Computed values

With HSE06, we obtain for BiPO4 [Cmcm] a calculated lowest direct band-gap energy E_dir of 5.436 eV.
Calculations on SnPbAuI₇ [#1] with rev-vdW-DF2 yield a calculated lowest direct band-gap energy E_dir of 0.758 eV.
With DD-PBE0, we obtain for RbAcTe2 [P63/mmc] a calculated lowest direct band-gap energy E_dir of 3.356 eV.
With CAM-B3LYP, we obtain for TiIrZnAl [#216] a calculated lowest direct band-gap energy E_dir of 3.708 eV.
With evGW0@r2SCAN, we obtain for Li2HfI6 [R-3] a calculated lowest direct band-gap energy E_dir of 4.187 eV.
With GW (G0W0@HSE06), we obtain for NaLiBe2Sb2 [P-3m1] (+3.6% uniaxial strain along [11-20]) a calculated lowest direct band-gap energy E_dir of 1.962 eV.
In the lab, unstrained Si3N4 (c (cubic), Fd-3m) shows a band gap of 4.8 eV. Calculations on beta-Si3N4 [P63/m] (-0.75% uniaxial strain along [11-20]) with HSE06 yield a calculated lowest direct band-gap energy E_dir of 6.006 eV.
Calculations on Ge3HfO8 [Cmmm] with HSE06 yield a calculated lowest direct band-gap energy E_dir of 3.864 eV.
With HSE06@PBE, we obtain for Rb₂HgO₂ [#139] (-1% biaxial strain in the (110) plane) a calculated lowest direct band-gap energy E_dir of 3.725 eV.
Calculations on Ir₂SbAsSe₂ [#4] (-0.75% uniaxial strain along [001]) with r²SCAN yield a calculated lowest direct band-gap energy E_dir of 1.710 eV.
Calculations on LiTlS2 [P-4m2] with HSE06 yield a calculated lowest direct band-gap energy E_dir of 1.821 eV.
Calculations on YCuOTe [#129] with LAK yield a calculated lowest direct band-gap energy E_dir of 2.330 eV.
Calculations on CsKPdH₂ [#160] with HSE06 yield a calculated lowest direct band-gap energy E_dir of 2.757 eV.
With revTPSS, we obtain for BaSnF₆ [#225] a calculated lowest direct band-gap energy E_dir of 5.948 eV.
With rSCAN, we obtain for SrCaSi [#131] a calculated lowest direct band-gap energy E_dir of 0.310 eV.
Calculations on MgTlAsCl6 [P312] (on the lattice of MgTlSbCl6) with HSE06 yield a calculated lowest direct band-gap energy E_dir of 4.213 eV.
Measurements on MgTa2O6 (P42/mnm) find a band gap of 4.28 eV (absorption edge in optical transmission). With HLE16, we obtain for MgTa₂O₆ [#12] a calculated lowest direct band-gap energy E_dir of 4.302 eV.
Calculations on Ga₄PAs₂Sb [#38] with PBE0 yield a calculated lowest direct band-gap energy E_dir of 1.147 eV.
With LDA, we obtain for Li₂CaSi [#216] a calculated lowest direct band-gap energy E_dir of 0.983 eV.
With B1WC, we obtain for ordered HgS₀.₇₅Te₀.₂₅ [#115] (on the lattice of Cd4S3Te) (remark: doubtful: the k-mesh, or the interpolation on it, may be too coarse) a calculated lowest direct band-gap energy E_dir of 0.416 eV.
With PBEsol, we obtain for TiSiC₂ [#115] a calculated lowest direct band-gap energy E_dir of 0.364 eV.
Calculations on GaSbO₄ [#14] with HSE06 yield a calculated lowest direct band-gap energy E_dir of 3.096 eV.
With r2SCANh, we obtain for Mg₂CdZnO₄ [#166] (at 10 GPa) a calculated lowest direct band-gap energy E_dir of 3.530 eV.
In experiments on MgTe (F-43m) at ambient pressure, the band gap is 3.5 eV (quoted in the Experimental column of Table 1). With GLLB-SC, we obtain for MgTe [#136] (at 1.5 GPa) a calculated lowest direct band-gap energy E_dir of 4.639 eV.